{"formula": "orthorhombic Cd1 Cu1 Ti1 Zn1", "sg": "Pmmm", "xc": "HSE06", "bulk modulus [GPa]": 102}
{"formula": "rhombohedral Mg4 O5 S3", "sg": "R3", "xc": "LDA", "theoretical band gap [eV]": 2.06}
{"formula": "tetragonal I4 K2 Te1", "sg": "I4/mmm", "xc": "r2SCAN", "volume [Å³ per atom]": 45.1}
{"formula": "omega-phase Ti", "xc": "MS-PBEl", "volume [Å³ per atom]": 17.2, "expt.": "Ti (P63/mmc): volume = 17.66 Å³/atom (diffraction)"}
{"formula": "hexagonal Ga3 Mg3 Pd1 Pt2", "sg": "P-62m", "xc": "r2SCAN", "lattice constant a [Å]": 6.854, "lattice constant c [Å]": 3.717, "density [g/cm³]": 8.551, "mean distance to the nearest neighbour [Å]": 2.633}
{"formula": "tetragonal Cd2 Ge1 Si1 Sr2", "sg": "P4mm", "xc": "r2SCAN", "remark": "without LO-TO splitting", "highest zone-center phonon frequency [cm⁻¹]": 223}
{"formula": "rhombohedral Ge1 Mo1 O2", "sg": "R-3m", "case": "uniaxial [11-20] strain of -1%", "xc": "r2SCAN", "theoretical band gap [eV]": 0.00}
{"formula": "MgZn3O2S2", "sg": "Pmm2", "xc": "PBEsol", "mean electron effective mass [electron masses]": 0.27}
{"formula": "tetragonal Ge3 La1 Pt1", "sg": "I4mm", "case": "uniaxial [001] strain of -1.5%", "xc": "PBEsol", "volume [Å³ per atom]": 19.7}
{"formula": "GdScO3", "sg": "Pnma", "case": "+2% uniaxial strain along [100]", "xc": "SevenNet-l3i5 (machine-learned potential)", "lowest optical phonon at the zone centre (negative if imaginary) [cm⁻¹]": 68.54}
{"formula": "V5RuSi2", "sg": "P-4m2", "xc": "r2SCAN", "resistivity at 300 K [μΩ cm]": 50.0}
{"formula": "tetragonal Ag1 Cd1 O4 P1", "sg": "I-4", "xc": "PBEsol", "volume [Å³ per atom]": 15.6}
{"formula": "tetragonal Pt1 Re1 Ti2", "sg": "P4/mmm", "xc": "optB86b-vdW", "formation energy [eV per atom]": -0.71}
{"formula": "trigonal Ba2 Sr1 Te3", "sg": "P-3m1", "xc": "r2SCAN", "volume [Å³ per atom]": 41.9}
{"formula": "tetragonal Co4 Lu1 Yb1", "sg": "I-4m2", "xc": "HISS", "net magnetic moment [μB per atom]": 0.85}
{"formula": "monoclinic Ag1 B1 O2", "sg": "C2/m", "xc": "rev-vdW-DF2", "formation energy [eV per atom]": -1.59}
{"formula": "tetragonal Ag2 Al2 La1", "sg": "I4/mmm", "case": "under biaxial strain of -1.5% in the (110) plane", "xc": "SCAN+rVV10", "density of states within about 0.2 eV of the Fermi level [states/eV per atom]": 0.543, "energy relative to the unstrained cell [meV/atom]": 3.239, "mean in-plane stress, positive in tension [GPa]": -1.696}
{"formula": "BaLaZn2Sb2", "sg": "P-3m1", "xc": "PBEsol", "bulk modulus [GPa]": 52}
{"formula": "trigonal Al1 As2 Y1", "sg": "P3m1", "xc": "PBEsol", "remark": "doubtful: the cell is unstable against strain in DFT", "elastic constant C11 [GPa]": 74.00, "elastic constant C12 [GPa]": 38.54, "elastic constant C13 [GPa]": 45.36, "elastic constant C33 [GPa]": 95.68, "elastic constant C44 [GPa]": -5.42}
{"formula": "monoclinic Al2 Cu2 S3 Se1", "sg": "C2", "case": "uniaxial [010] strain of +2%", "xc": "r2SCAN", "lowest optical phonon at the zone centre (negative if imaginary) [cm⁻¹]": 75.94}
{"formula": "tetragonal Nb2 Ni1 Os1 Sn2", "sg": "I-42d", "xc": "r²SCAN+rVV10", "mean electron effective mass [electron masses]": 0.74}
{"formula": "orthorhombic Al2 Ca1 Ni2 Pt1", "sg": "Cmmm", "xc": "HSE06", "bulk modulus [GPa]": 122}
{"formula": "tetragonal Cu1 Hf1 Si2", "sg": "P4/nmm", "xc": "PET-OMat-S (machine-learned potential)", "remark": "without LO-TO splitting", "highest zone-center phonon frequency [cm⁻¹]": 345}
{"formula": "CaLaPdZn2", "sg": "C2", "xc": "HSE06", "volume [Å³ per atom]": 23.1}
{"formula": "orthorhombic Cr5 Pt1", "sg": "Cmmm", "xc": "r2SCAN", "remark": "doubtful", "bulk modulus [GPa]": 129}
{"formula": "tetragonal Pt1 Se1 Sr2", "sg": "P4/mmm", "xc": "PBEsol", "shear modulus (Hill average) [GPa]": 25.18, "Young's modulus (Hill average) [GPa]": 64.16, "elastic constant C11 [GPa]": 78.73, "elastic constant C12 [GPa]": 47.39, "elastic constant C13 [GPa]": 16.12}
{"formula": "monoclinic Ge3 O4", "sg": "P2_1/c", "xc": "GLLB-SC", "theoretical smallest direct gap [eV]": 4.081}
{"formula": "cubic Ag1 In1 Li1 Zn1", "sg": "F-43m", "xc": "PBEsol", "lowest optical phonon at the zone centre (negative if imaginary) [cm⁻¹]": 108.1}
{"formula": "LaLiSTe", "sg": "R-3m", "case": "-0.75% biaxial strain in the (10-10) plane", "xc": "HSE12s", "remark": "without LO-TO splitting", "highest zone-center phonon frequency [cm⁻¹]": 320}
{"formula": "orthorhombic As1 Cu3 S2 Se2", "sg": "Cmm2", "xc": "HSE06", "theoretical band gap [eV]": 0.00}
{"formula": "monoclinic In1 Na3 O8 P2", "sg": "C2/m", "xc": "PBEsol", "bulk modulus [GPa]": 76}
{"formula": "rhombohedral Cu1 Rh1 S2", "sg": "R-3m", "xc": "HISS", "volume [Å³ per atom]": 18.1}